Calculated properties

Crystal	Symmetry	System	measured	Theory	Remark	Result
B1 CaS	-	-	melting point 2400 °C	r2SCAN	-	melting temperature 2715 K
tetragonal PbTiO3	P4mm	-	-	PBE	doubtful	me* 0.84 m₀
Sn5GeSi2	Cm	-	-	SevenNet-l3i5 (machine-learned potential)	-	cell volume per atom 29.9 Å³ per atom
LaAg	Pm-3m	on the lattice of LaHg	unstrained LaAg (Pm-3m): bulk modulus 48.9 GPa (270 K, from measured elastic constants)	r2SCAN	-	bulk modulus K 41 GPa
MgPb4Se3Te2	Cm	-	-	HSE06@PBE	doubtful: the k-points may have missed a band edge, or a crossing of bands	computed bandgap 1.23 eV
Mo5B2Si	I4/mcm	+1.2% (001) biaxial strain	-	r2SCAN	-	density of electronic states g(E) within roughly 0.4 eV on either side of the Fermi level 0.597 states/eV per atom; elastic strain energy 5.735 meV per atom; average of the two in-plane principal stresses (tension taken as positive) 5.693 GPa
MgGeN2	R3m	+1.6% biaxial strain parallel to (0001), zero out-of-plane strain	-	WC	-	elastic strain energy 6.069 meV per atom; average of the two in-plane principal stresses (tension taken as positive) 4.851 GPa
rock-salt YN	Fm-3m	-	-	PBE	-	bulk modulus K 157 GPa